Computed values

compound & symmetry & system & functional & remark & result & lab value \\
\hline
yttrium monoaluminate & I4/mcm, no. 140 & - & DFT (PBEsol) & - & cell length a 5.188 Å; c 7.421 Å; density 5.449 g/cc; mean nearest-neighbour (NN) spacing 1.961 Å & YAlO3 (perovskite, Pnma): density = 5.35 g/cm³ (from unit-cell volume) \\
ordered GaTe$_{0.25}$Se$_{0.75}$ & P3m1, no. 156 & - & PBE+D3(BJ) & - & cell length a 3.860 Å; c 16.04 Å; density 5.163 g/cc; mean nearest-neighbour (NN) spacing 2.492 Å; shortest bond length from Te to its first coordination sphere 2.621 Å; longest center-to-vertex distance in the Te coordination polyhedron 2.621 Å & - \\
SnMoTe$_4$ & P2$_1$/m, no. 11 & at 2 GPa & PBE+D3(BJ) & - & cell length a 6.669 Å; cell length b 3.665 Å; c 12.87 Å; density 7.789 g/cc; mean nearest-neighbour (NN) spacing 2.813 Å; shortest bond length from Sn to its first coordination sphere 2.878 Å & - \\
ScTaB$_4$ & Pmmm, no. 47 & under biaxial strain of -1% in the (001) plane & DFT (PBE) & - & cell length a 3.068 Å; cell length b 3.361 Å; c 5.401 Å; density 8.024 g/cc; mean nearest-neighbour (NN) spacing 2.000 Å; shortest bond length from B to its first coordination sphere 1.777 Å & - \\
ordered Ga$_{0.75}$Al$_{0.25}$Sb & Amm2, no. 38 & ε_[010] = -2%, uniaxial & DFT (LDA) & - & cell length a 4.306 Å; cell length b 8.425 Å; c 12.24 Å; density 5.408 g/cc; mean nearest-neighbour (NN) spacing 2.612 Å; shortest bond length from Ga to its first coordination sphere 2.606 Å & - \\
CSi$_7$ & P3m1, no. 156 & at 6 GPa & DFT (PBEsol) & - & cell length a 3.556 Å; c 12.06 Å; density 2.624 g/cc; mean nearest-neighbour (NN) spacing 2.144 Å; shortest bond length from Si to its first coordination sphere 1.899 Å; longest center-to-vertex distance in the Si coordination polyhedron 2.315 Å & - \\
NaLiV$_2$Se$_4$ & P2/m, no. 10 & ε_[001] = +1.5%, uniaxial & DFT (PBEsol) & - & cell length a 6.441 Å; cell length b 3.591 Å; c 6.704 Å; density 4.795 g/cc; mean nearest-neighbour (NN) spacing 2.611 Å; shortest bond length from V to its first coordination sphere 2.519 Å & - \\
CuP2BiSe6 & P-31c & - & PBE+D3(BJ) & - & cell length a 6.521 Å; c 12.93 Å; density 5.640 g/cc; mean nearest-neighbour (NN) spacing 2.333 Å; shortest bond length from P to its first coordination sphere 2.214 Å; longest center-to-vertex distance in the P coordination polyhedron 2.268 Å & a = 6.541, c = 13.263 Å (single crystal, 293 K, single-crystal X-ray diffraction) \\
Ta$_2$TiVC$_4$ & C2/m, no. 12 & ε_[010] = -2%, uniaxial & DFT (PBEsol) & - & cell length a 10.18 Å; cell length b 3.013 Å; c 5.345 Å; density 10.48 g/cc; mean nearest-neighbour (NN) spacing 2.137 Å; shortest bond length from V to its first coordination sphere 2.111 Å & - \\
Ba$_4$PbSn$_5$O$_{15}$ & P4/mmm, no. 123 & under biaxial strain of -1% in the (001) plane & DFT (PBE) & - & cell length a 4.135 Å; c 21.01 Å; density 7.350 g/cc; mean nearest-neighbour (NN) spacing 2.245 Å; shortest bond length from Sn to its first coordination sphere 2.062 Å; longest center-to-vertex distance in the Sn coordination polyhedron 2.111 Å & - \\
Ga$_2$CS & P3m1, no. 156 & under biaxial strain of +1% in the (0001) plane & DFT (PBE) & doubtful & cell length a 3.571 Å; mean nearest-neighbour (NN) spacing 2.115 Å; shortest bond length from S to its first coordination sphere 2.383 Å; longest center-to-vertex distance in the S coordination polyhedron 2.383 Å & - \\
YAl$_2$GaN$_4$ & Cmmm, no. 65 & under biaxial strain of +4.5% in the (010) plane & DFT (PBE) & - & cell length a 6.471 Å; cell length b 8.308 Å; c 3.280 Å; density 5.058 g/cc; mean nearest-neighbour (NN) spacing 2.043 Å; shortest bond length from N to its first coordination sphere 1.938 Å & - \\
Hg$_2$PI & R3m, no. 160 & ε_[11$\bar{2}$0] = -1.2%, uniaxial & PBE+D3(BJ) & - & cell length a 4.388 Å; c 23.02 Å; density 7.332 g/cc; mean nearest-neighbour (NN) spacing 2.609 Å; shortest bond length from Hg to its first coordination sphere 2.443 Å; longest center-to-vertex distance in the Hg coordination polyhedron 2.530 Å & - \\
Ca$_6$SiGeO$_2$ & Imm2, no. 44 & ε_[100] = +0.8%, uniaxial & DFT (PBE) & - & cell length a 6.740 Å; cell length b 9.449 Å; c 6.708 Å; density 2.901 g/cc; mean nearest-neighbour (NN) spacing 2.521 Å; shortest bond length from Ge to its first coordination sphere 3.073 Å & - \\
LaTiGa4 & P6/mmm & - & DFT (PBEsol) & doubtful & cell length a 4.364 Å & - \\
rutile GeO2 & P42/mnm & +3% biaxial strain in the (001) plane & DFT (PBE) & - & cell length a 4.621 Å; c 2.861 Å; density 5.688 g/cc; mean nearest-neighbour (NN) spacing 1.893 Å; shortest bond length from Ge to its first coordination sphere 1.893 Å; longest center-to-vertex distance in the Ge coordination polyhedron 2.027 Å & unstrained GeO2 (P42/mnm): a = 4.396 Å (298 K, X-ray powder diffraction); unstrained GeO2 (rutile, P42/mnm): density = 6.2777 g/cm³ (298 K, X-ray density) \\
ordered WS$_{0.75}$Se$_{1.25}$ & Cm, no. 8 & Cm configuration, 50% heteroatomic pairs & r²SCAN+D3(BJ) & - & cell length a 26.30 Å; cell length b 3.250 Å; c 5.624 Å; density 8.664 g/cc; mean nearest-neighbour (NN) spacing 2.455 Å; β angle of the conventional unit cell 102.0 deg & - \\
TiTaGe$_4$ & F222, no. 22 & under biaxial strain of -0.5% in the (100) plane & DFT (PBE) & - & cell length a 5.077 Å; cell length b 8.655 Å; c 8.832 Å; density 8.887 g/cc; mean nearest-neighbour (NN) spacing 2.641 Å; shortest bond length from Ta to its first coordination sphere 2.658 Å & - \\
diniobium pentoxide & Cmmm, no. 65 & ε_[001] = -1%, uniaxial & DFT (PBEsol) & - & cell length a 3.834 Å; cell length b 13.04 Å; c 3.815 Å; density 4.630 g/cc; mean nearest-neighbour (NN) spacing 1.926 Å; shortest bond length from Nb to its first coordination sphere 1.899 Å & unstrained Nb2O5 (monoclinic): density = 4.6 g/cm³ \\
scandium sesquioxide & R$\bar{3}$c, no. 167 & - & DFT (PBEsol) & - & cell length a 5.322 Å; c 14.15 Å; density 3.957 g/cc; mean nearest-neighbour (NN) spacing 2.060 Å; shortest bond length from Sc to its first coordination sphere 2.060 Å; longest center-to-vertex distance in the Sc coordination polyhedron 2.187 Å & Sc2O3 (body-centred cubic, Ia-3): density = 3.864 g/cm³ \\
sodium iodide & Fm$\bar{3}$m, no. 225 & under biaxial strain of +1% in the (111) plane & DFT (PBEsol) & - & cell length a 6.427 Å; density 3.751 g/cc; mean nearest-neighbour (NN) spacing 3.214 Å; shortest bond length from I to its first coordination sphere 3.214 Å; longest center-to-vertex distance in the I coordination polyhedron 3.214 Å; out-of-plane strain normal to (111) -0.957 % & unstrained NaI (NaCl type, Fm-3m): density = 3.667 g/cm³ (293 K, X-ray); unstrained NaI (fcc, Fm-3m): a = 6.473 Å (298 K) \\
ordered Mg$_{0.5}$Cd$_{0.5}$Te & R3m, no. 160 & under biaxial strain of -0.75% in the (0001) plane & DFT (PBEsol) & - & cell length a 4.544 Å; c 22.49 Å; density 4.855 g/cc; mean nearest-neighbour (NN) spacing 2.787 Å; shortest bond length from Te to its first coordination sphere 2.778 Å; longest center-to-vertex distance in the Te coordination polyhedron 2.809 Å & - \\
TiSnO$_4$ & P6$_3$mc, no. 186 & - & DFT (PBEsol) & - & cell length a 6.088 Å; c 9.933 Å; density 2.402 g/cc; mean nearest-neighbour (NN) spacing 1.819 Å & - \\
Ni$_2$AuIn$_2$ & P3m1, no. 156 & - & DFT (PBEsol) & - & cell length a 4.276 Å; c 5.220 Å; density 10.93 g/cc; mean nearest-neighbour (NN) spacing 2.558 Å & - \\